First-principles data

Compound; Space group; Theory; Remark; Result; measured
CdNi(CN)2; Cm; r²SCAN+rVV10; the magnetic order is undecided; "site magnetic moment (max.) 0.35 μ_B; magnetic polarization J 0.04 T; absolute spin polarisation at the Fermi level 12 %; magnetic energy difference ΔE = E_other − EFM (lowest-energy other order) 2 meV per magnetic atom"; -
Na2Ca2ThO5; C2/m; DFT-HSE06; -; computed band-gap energy 5.3 eV; -
Sr2BiScO6; P21/c; DFT-r2SCAN; -; volume per atom 14 Å³/atom; -
MnBr2; R-3m; r²SCAN+rVV10; -; computed Eg^dir 2.96 eV; MnBr2 (P-3m1): band gap 4.4 eV (film, 1 layer, 1.7 K, scanning tunnelling spectroscopy)
EuPtN; P42/mmc; the free ion's multiplets; -; effective magnetic moment of the free f ion at 300 K 7.9 μ_B; -
MnSbF5; P-1; r²SCAN+rVV10; -; "site magnetic moment (max.) 4.22 μ_B; magnetic polarization J 0.00 T; magnetic energy difference ΔE = E_other − EFM (lowest-energy other order) -7 meV per magnetic atom"; -
Zr2BeSiS; P-6m2; DFT-r2SCAN; -; "shear modulus of elasticity 101 GPa; Young's modulus E 243 GPa"; -
TiVO4; Cmc21; r²SCAN+rVV10; -; heat of formation -3.0 eV per atom; -
NaBF4; P21/m; DFT-r2SCAN; -; incompressibility 26 GPa; -
U2AsN2; P-3m1; DFT-r2SCAN; -; "crystal density 11.07 g/cc; cohesive energy 6.25 eV per atom; total DOS at the Fermi energy 0.42 per eV per atom"; -
UPt2GaSi; P4/nmm; DFT-r2SCAN; -; volume per atom 18 Å³/atom; -
Be3SbF9; R3; r²SCAN+rVV10; -; "crystal density 3.07 g/cc; energy above the lowest-energy combination of other phases 126 meV per atom; cohesive energy 4.81 eV per atom"; -